DFT results

compound	symmetry	case	method	remark	result	measured
CoPt(001) surface	P2/m	film 12.9 angstroms in thickness	r²SCAN	-	WF 5.26 eV	-
ReSTe	I-4m2	neutral point defect v_S, supercell size: 24 atoms, reference: pure elements	PBEsol	-	formation enthalpy 3.85 eV	-
ilmenite-type LiAsO3(11-20) surface	-	film 9.6 angstroms in thickness	revPBE+D3(BJ)	doubtful: it includes the strain energy of another functional's geometry	surface energy per unit area 1.45 J m-2	-
CdZnMoWO8	P2	-	MS2	doubtful: it includes the strain energy of another functional's geometry	alloy formation enthalpy from the P2 parent compounds CdZnW2O8 and CdZnMo2O8 2.417 meV per atom	-
brannerite CdV2O6	-	-	PBEsol	-	ΔH_f -2.16 eV/atom	-
HfSiO4	Fmmm	-	TPSS	doubtful: it includes the strain energy of another functional's geometry	ΔH_f -3.06 eV/atom	HfSiO4 (hafnon (zircon structure), I41/amd): formation enthalpy -2050.6 kJ/mol (298 K, drop solution calorimetry)
rock salt YbS	Fm-3m	-	revTPSS	4f levels left out	calculated E_g 2.12 eV	band gap 1.3 eV
ordered W0.5Mo0.5Se2	Pmma	-	MACE-MPA-0+D3(BJ) (machine-learned potential)	-	atomic volume 20.6 Å^3/atom	-
tetragonal scheelite BiVO4(001) surface	I41/a	film 5.8 angstroms in thickness	PET-MAD-S 1.6 (machine-learned potential)	-	surface energy per unit area 0.39 J m-2	-
Ge3C(11-20) surface	R3m	film 3.7 angstroms in thickness	PBE	-	mean nearest-neighbour distance 2.025 angstrom; vertical distance between the film's topmost and bottommost nuclei 3.047 angstrom; shortest interatomic distance 1.869 angstrom	-
TiGa3(111) surface	Pm-3m	film 9.1 angstroms in thickness	PBEsol	-	DOS near E_F (about ±0.2 eV) 0.372 states/eV per atom	-
fcc Ir	Fm-3m	(110) surface, 8.2 Å film	PBE	-	DOS near E_F (about ±0.2 eV) 1.231 states/eV per atom	-
cubic Laves phase LaAl2	Fd-3m	-	WC	-	DOS near E_F (about ±0.4 eV) 0.605 states/eV per atom	-
Ti2VN3	I4/mmm	point defect Fe_V, 1 out of 5	PBEsol	-	DOS near E_F (about ±0.4 eV) 0.496 states/eV per atom; spin polarization near E_F -6.62 %; net spin magnetic moment per cell 3.309 Bohr magnetons; maximum local spin moment 2.734 Bohr magnetons	-
rock salt GeC	Fm-3m	point defect B_C, 1 out of 16	LAK	-	DOS near E_F (about ±0.4 eV) 0.312 states/eV per atom	-
orthorhombic PtSi(010) surface	Pnma	film 5.4 angstroms in thickness	PBEsol	-	surface energy per unit area 1.70 J m-2	-
Pt3PdBi8(0001) surface	R-3	film 3.9 angstroms in thickness	PBE	-	calculated E_g 0.00 eV	-
Pb2SSe	P4mm	(110) surface, 18.4 Å film	LAK	-	calculated E_g 1.36 eV	bulk PbS0.5Se0.5 (alloy, Fm-3m): band gap 0.33 eV (300 K)
ilmenite-type LiTaO3(0001) surface	R-3	film 14.5 angstroms in thickness	PBEsol	doubtful: it includes the strain energy of another functional's geometry	surface energy per unit area 0.36 J m-2	-
WGeSi	I4mm	(100) surface, 9.8 Å film	LDA	-	DOS near E_F (about ±0.2 eV) 0.571 states/eV per atom	-
alpha-Si3N4	-	neutral point defect v_N (site 4 of 4), 28 atoms per supercell	LDA	-	net spin magnetic moment per cell 1 Bohr magnetons; maximum local spin moment 0.261 Bohr magnetons	-
GaBN2(11-20) surface	P3m1	film 8.6 angstroms in thickness	vdW-DF-cx	-	calculated E_g 2.19 eV	-
NiFe	-	(101)-oriented film, around 10 angstroms thick, outermost iron swapped out for platinum	PBEsol	-	WF 5.39 eV	-
TiO2-II(010) surface	-	film 10.9 angstroms in thickness	PBE	-	electron affinity χ 4.46 eV	TiO2 (phase not stated): electron affinity 4.1 eV